crystal  space group  experiment  functional  atomic volume [Å³ per atom]
LiMnCrF6  R3  -  r²SCAN  12.3
NaRuB₂O₆  P2₁  -  r²SCAN  11.5
SCl₃F₃  I4̄  -  r2SCAN+D4  24.0
MnTiCl₅  P2/c  -  r2SCAN+U  25.2
Cr2SiO4  Fddd  volume 10.89 Å³/atom (diffraction)  r2SCAN+U  11.0
Na2PtAs2  Cmcm  -  GGA-PBE  23.1
TaFeP  Pnma  -  r²SCAN  12.4
RbBaFe₄P₄  Cmmm  -  r²SCAN  19.6